Crystal & Symmetry & Method & Result & lab value \\
\hline
Au3Pd2Mn & Fddd & r2SCAN & maximum spin moment within an atomic sphere 4.33 μ_B & - \\
VCuAgO4 & I-4 & r2SCAN+U & maximum spin moment within an atomic sphere 0.67 μ_B & VCuAgO4 (Pnma): ordered moment 0.13 μB (for Cu, 0.13 K, neutron powder diffraction) \\
VPd6Cu2 & C2/m & r2SCAN & maximum spin moment within an atomic sphere 1.32 μ_B & - \\
BaYMnSe4 & P-1 & r2SCAN+rVV10 & maximum spin moment within an atomic sphere 3.89 μ_B & - \\
Ti2CsCl7 & P2_1/m & r2SCAN+U+rVV10 & maximum spin moment within an atomic sphere 0.79 μ_B; energy difference E_non-AM − E_AM between the most stable non-altermagnetic and altermagnetic orders -5.8 meV per magnetic atom & - \\
monoclinic libethenite (copper hydroxide phosphate) & - & r2SCAN+U & maximum spin moment within an atomic sphere 0.75 μ_B; energy difference E_non-AM − E_AM between the most stable non-altermagnetic and altermagnetic orders -1.0 meV per magnetic atom & - \\
ordered Rb1.5Na0.5PaTe3 & C2/m & r2SCAN+rVV10 & maximum spin moment within an atomic sphere 1.07 μ_B & - \\
Cs3PaNp2Se6 & C2/m & r2SCAN+rVV10 & maximum spin moment within an atomic sphere 3.81 μ_B & - \\
NaFe4Sb12 & Im-3 & r2SCAN & maximum spin moment within an atomic sphere 1.64 μ_B; energy difference E_non-AM − E_AM between the most stable non-altermagnetic and altermagnetic orders -32 meV per magnetic atom & ordered moment 0.6 μB (filled skutterudite, powder, for Fe, 2 K, neutron diffraction) \\
MoAlBa2O6 & C2/m & r2SCAN+U & maximum spin moment within an atomic sphere 0.56 μ_B & - \\
Tl3Ba2NpS6 & C2/m & r2SCAN+rVV10 & maximum spin moment within an atomic sphere 2.39 μ_B & - \\
ZnNi4Co & P4/mmm & r2SCAN & maximum spin moment within an atomic sphere 2.02 μ_B & - \\
ferberite (iron(II) tungstate) & - & r2SCAN+U & maximum spin moment within an atomic sphere 3.45 μ_B & ordered moment 4.75 μB (for Fe, 30 K, neutron powder diffraction) \\
UTl3Te4 & P2/c & r2SCAN+rVV10 & maximum spin moment within an atomic sphere 1.86 μ_B & - \\
InScY2 & P2_1/m & r2SCAN & maximum spin moment within an atomic sphere 0.24 μ_B & - \\
ZnMn4Mo & F-43m & r2SCAN & maximum spin moment within an atomic sphere 2.31 μ_B; energy difference E_non-AM − E_AM between the most stable non-altermagnetic and altermagnetic orders -28 meV per magnetic atom & - \\
Zr3Fe2Si4 & C2/m & r2SCAN & maximum spin moment within an atomic sphere 1.58 μ_B & - \\
LaMnGe2 & P21/m & r2SCAN & maximum spin moment within an atomic sphere 3.49 μ_B & - \\
Ir2Sr3O9 & R-3c & r2SCAN & maximum spin moment within an atomic sphere 0.93 μ_B; energy difference E_non-AM − E_AM between the most stable non-altermagnetic and altermagnetic orders -58 meV per magnetic atom & - \\
Na3Cu(CO3)(PO4) & P21/m & r2SCAN+U & maximum spin moment within an atomic sphere 0.73 μ_B & - \\
VPuKCl6 & P-31c & r2SCAN+U & maximum spin moment within an atomic sphere 4.72 μ_B & - \\
ZnFeO4B & Pmc2_1 & r2SCAN+U & maximum spin moment within an atomic sphere 3.93 μ_B; energy difference E_non-AM − E_AM between the most stable non-altermagnetic and altermagnetic orders -18 meV per magnetic atom & - \\
FeSrF5 & C2/c & r2SCAN+U & maximum spin moment within an atomic sphere 4.04 μ_B; mean spin-splitting energy over the uppermost 1 eV of the occupied bands 0.019 eV; mean spin-splitting energy over the first 1 eV of the unoccupied bands 0.004 eV; energy difference E_non-AM − E_AM between the most stable non-altermagnetic and altermagnetic orders 0.0 meV per magnetic atom & - \\
chromium tantalate & Pbcn & r2SCAN+U & maximum spin moment within an atomic sphere 2.46 μ_B; energy difference E_non-AM − E_AM between the most stable non-altermagnetic and altermagnetic orders -5.6 meV per magnetic atom & - \\
Cr5BaS8 & C2/m & r2SCAN & maximum spin moment within an atomic sphere 2.90 μ_B & - \\
CuBaP2O7 & P-1 & r2SCAN & maximum spin moment within an atomic sphere 0.72 μ_B & - \\
MoGaBa2O6 & I4/mmm & r2SCAN+U & maximum spin moment within an atomic sphere 0.52 μ_B & - \\
MnSr2N3 & Cmce & r2SCAN & maximum spin moment within an atomic sphere 1.27 μ_B; energy difference E_non-AM − E_AM between the most stable non-altermagnetic and altermagnetic orders -4.5 meV per magnetic atom & - \\
C12H10CoN4O6V2 & P-1 & r2SCAN+rVV10 & maximum spin moment within an atomic sphere 2.46 μ_B & - \\
IrMnSrP2 & I-4m2 & r2SCAN & maximum spin moment within an atomic sphere 2.99 μ_B & - \\
TcNa3Cl7 & Cm & r2SCAN+rVV10 & maximum spin moment within an atomic sphere 2.06 μ_B & - \\
CuCa2BaF8 & P-1 & r2SCAN+U & maximum spin moment within an atomic sphere 0.78 μ_B & - \\